First-principles data

Cl$_{6}$GeNa$_{2}$Pb (R3, #146) by r2SCAN+rVV10 => ΔE(VB1–VB2) 0.85 eV
Ca4Ni4Ge3 (Cmcm) by DFT-r2SCAN => mean atomic volume 19.2 Å3/atom
B$_{4}$Co$_{5}$La$_{2}$ (C2/m, #12) by DFT-r2SCAN => B–B nearest-neighbor distance 1.71 Å, distance between the nearest cobalt and boron atoms 2.02 Å, distance between the nearest lanthanum and boron atoms 2.86 Å
FeSb$_{2}$Tb$_{6}$ (P-62m, #189) by r2SCAN+rVV10 => mean atomic volume 27.0 Å3/atom
La2IrCu (P21/m) by DFT-r2SCAN => real part of the dielectric function at 633 nm 0.96, imaginary part of the dielectric function at 633 nm 16
C16H22N2O20P4Zn3 (P-1) by r2SCAN+rVV10 => mean atomic volume 9.6 Å3/atom [experiment: volume = 10.04 Å³/atom (295 K, diffraction)]
MnMoPt$_{6}$ (P4/mmm, #123) by DFT-r2SCAN => mean atomic volume 15.2 Å3/atom
Al$_{4}$CuGe$_{2}$La (R-3m, #166) by DFT-r2SCAN => heat of formation -0.44 eV/atom
CsH$_{3}$Li$_{2}$O$_{3}$ (P2$_{1}$/m, #11) by DFT-r2SCAN => ΔE(VB1–VB2) 0.00 eV
SiSe2 (P21/c) by r2SCAN+rVV10 => ΔE$_{hull}$ 0.0 meV atom⁻¹, cohesive energy 3.91 eV/atom, mass density 3.65 g/cm3 [experiment: SiSe2 (Ibam): density = 3.65 g/cm³; SiSe2 (phase not stated): cohesive energy = 3.61 eV per atom (heats of formation)]
LaMg$_{4}$Si$_{2}$ (P4$_{2}$/mnm, #136) by DFT-r2SCAN => 5d orbital population per La atom (occupied states) 2.5, lanthanum 5d band centre (filled states only, Fermi level at zero) -2.19 eV, 4f orbital population per La atom (occupied states) 0.2, lanthanum 4f band centre (filled states only, Fermi level at zero) -1.59 eV, 3p orbital population per Si atom (occupied states) 3.9, silicon 3p band centre (filled states only, Fermi level at zero) -2.65 eV
BaCaCuSi3 (Fmmm) by DFT-r2SCAN => N_5d(E$_{F}$) of Ba in states/(eV·Ba atom) 0.18, N_3d(E$_{F}$) of Ca in states/(eV·Ca atom) 0.16, N_3d(E$_{F}$) of Cu in states/(eV·Cu atom) 0.045, N_3p(E$_{F}$) of Si in states/(eV·Si atom) 0.15
monoclinic B$_{2}$O$_{6}$Zn$_{3}$ by DFT-r2SCAN => distance between the nearest boron and oxygen atoms 1.36 Å, distance between the nearest zinc and oxygen atoms 1.90 Å
MoW$_{3}$ (Cmmm, #65) by DFT-r2SCAN => shear modulus G 153 GPa, Young's modulus (Y) 394 GPa, Poisson ratio 0.29, mass density 17 g/cm3, B 309 GPa, universal elastic anisotropy index 0.05
Ca$_{2}$Sb$_{2}$Zn (P2$_{1}$/c, #14) by r2SCAN+rVV10 shifted to the HSE06 gap => refractive index n for 589 nm light polarised at 39° to the c axis 4.20, n(589 nm) at 39° from the a axis 4.52, n$_{b}$(589 nm) 4.68
Bi$_{2}$O$_{7}$Pd$_{2}$ (Fd-3m, #227) by GW (G0W0@r2SCAN) => calculated bandgap 1.43 eV
Al$_{3}$CoZr (Pnma, #62) by DFT-r2SCAN => electronic density of states at the Fermi level N(E$_{F}$) 0.59 per eV per atom
Mn$_{3}$Zr (R-3m, #166) by DFT-r2SCAN => bulk modulus 80 GPa
Al$_{7}$InN$_{8}$ (Cm, #8) by r2SCAN shifted to the HSE06 gap => n$_{b}$(589 nm) 2.09, refractive index at 589 nm for light polarized nearly perpendicular to the ab plane 2.09, n(589 nm) at 4° from the a axis 2.13
Se$_{4}$Te$_{2}$W$_{3}$ (P-6m2, #187) by r2SCAN + SOC => spin-splitting energy ΔE (VB) 400 meV, conduction-band spin splitting 27 meV
CsF$_{7}$Xe (P2$_{1}$3, #198) by DFT-HSE06 => calculated smallest direct band-gap energy E$_{g}$,dir 4.90 eV, calculated E$_{g}$ (with SOC) 4.33 eV, calculated minimum direct band gap with spin-orbit coupling 4.33 eV
Al$_{2}$CoTa (P4/mmm, #123) by DFT-r2SCAN => second-order elastic constant C$_{11}$ 322 GPa, second-order elastic constant C$_{12}$ 86.9 GPa, second-order elastic constant C$_{13}$ 112 GPa, second-order elastic constant C$_{33}$ 264 GPa, second-order elastic constant C$_{44}$ 140 GPa, second-order elastic constant C$_{66}$ 83.7 GPa
Ag$_{2}$AlLa$_{4}$Zn (R-3m, #166) by DFT-r2SCAN => interband imaginary permittivity ε″ at 0.5 eV 77, interband imaginary permittivity ε″ at 0.75 eV 36, interband imaginary permittivity ε″ at 1 eV 28, interband imaginary permittivity ε″ at 1.25 eV 27, interband imaginary permittivity ε″ at 1.5 eV 24, interband imaginary permittivity ε″ at 2 eV 17
C12H16N2O4S2 (P21) by r2SCAN+rVV10 => average Bader volume of C 9.4 Å³, average Bader volume of H 5.3 Å³, average Bader volume of O 17.4 Å³, average Bader volume of N 13.3 Å³, average Bader volume of S 23.5 Å³
AgSb4Se7 (P-3m1) by r2SCAN+rVV10 => 4d orbital population per Ag atom (occupied states) 9.8, silver 4d band centre (filled states only, Fermi level at zero) -4.06 eV, 5s orbital population per Sb atom (occupied states) 1.9, antimony 5s band centre (filled states only, Fermi level at zero) -8.77 eV, 5p orbital population per Sb atom (occupied states) 2.5, 4p orbital population per Se atom (occupied states) 4.5
Cs2Ac2PuO6 (C2/m) by r2SCAN+U => modulus of the Pu atomic spin moment with SO coupling 3.41 μB, total spin magnetization with SOC 3.86 μB per formula unit
Mo$_{2}$Nb$_{3}$Rh (P4/mmm, #123) by DFT-r2SCAN => electronic density of states at the Fermi level N(E$_{F}$) 0.56 per eV per atom
Sn4As2P (I-42m) by r2SCAN+rVV10 => mean atomic volume 27.6 Å3/atom
RbNaPbO3 (C2/c) by DFT-r2SCAN => r2SCAN E$_{g}$ w/o SOC 1.60 eV
Cl$_{6}$MgPu$_{2}$ (C2/m, #12) by r2SCAN+rVV10 => electron effective mass along b 3.4 m₀, electron effective mass at 24° from [101] 6.6 m₀, electron effective mass at 4° from [10−1] 28 m₀
Pb2CuBr5 (C2/c) by r2SCAN+rVV10 => heat of formation -0.76 eV/atom
MnTe$_{3}$Ti (R-3, #148) by r2SCAN+rVV10 => 5p orbital population per Te atom (occupied states) 4.6, tellurium 5p band centre (filled states only, Fermi level at zero) -3.13 eV